Calculated properties

We ran r2SCAN+U ΔSCF, scaled to measurement on CaLu2O4 [Pnma, no. 62] and found that its estimated lowest 4f→5d absorption energy of Ce³⁺ is 2.86 eV.

When NaBa4Lu3H6O6 [R-3, no. 148] is calculated with r2SCAN+U ΔSCF, scaled to measurement, the estimated lowest 4f→5d absorption energy of Ce³⁺ is 2.39 eV.

We ran r2SCAN+U ΔSCF, scaled to measurement on LaMg2PN4 [P3121, no. 152] and found that its estimated lowest 4f→5d absorption energy of Ce³⁺ is 2.45 eV.

When SrAlSiN3 [Cc, no. 9] is calculated with PBEsol ΔSCF, scaled to measurement, the estimated lowest 4f→5d absorption energy of Ce³⁺ is 2.93 eV.

We ran r2SCAN+U ΔSCF, scaled to measurement on Rb2LiGdH6 [Fm-3m, no. 225] and found that its estimated lowest 4f→5d absorption energy of Ce³⁺ is 2.16 eV.

When lutetium pyrosilicate [P43212, no. 96] is calculated with r2SCAN+U ΔSCF, scaled to measurement, the estimated lowest 4f→5d absorption energy of Ce³⁺ is 3.54 eV.

We ran PBEsol ΔSCF, scaled to measurement on Cs2NaGdH4F2 [I4/mmm, no. 139] and found that its estimated lowest 4f→5d absorption energy of Ce³⁺ is 2.36 eV.

We ran r2SCAN+U ΔSCF, scaled to measurement on Ba4Sr4Y4Al3SiO17N2F [Cm, no. 8] (site: Y2) and found that its estimated lowest 4f→5d absorption energy of Ce³⁺ is 2.19 eV.